How well do first-principles methods describe pyrite-type PtBi2 (Pa-3)?

### Band gap
| source | value | notes |
|---|---|---|
| SCAN | 0.00 eV | calculated |
| r2SCAN meta-GGA | 0.00 eV | calculated |
| vdW-DF-cx | 0.00 eV | calculated |
| HSE06 hybrid DFT | 0.00 eV | calculated |
| N12 | 0.00 eV | calculated |
| DFT-LDA | 0.00 eV | calculated |
| AM05 | 0.00 eV | calculated |
| r2SCAN+rVV10 | 0.00 eV | calculated |
| WC | 0.00 eV | calculated |
| DFT (PBEsol) | 0.00 eV | calculated |
| DFT (PBE) | 0.00 eV | calculated |
| rSCAN | 0.00 eV | calculated |
| RPBE | 0.00 eV | calculated |
| LAK | 0.00 eV | calculated |
| lab | 0 eV | a metal, no gap |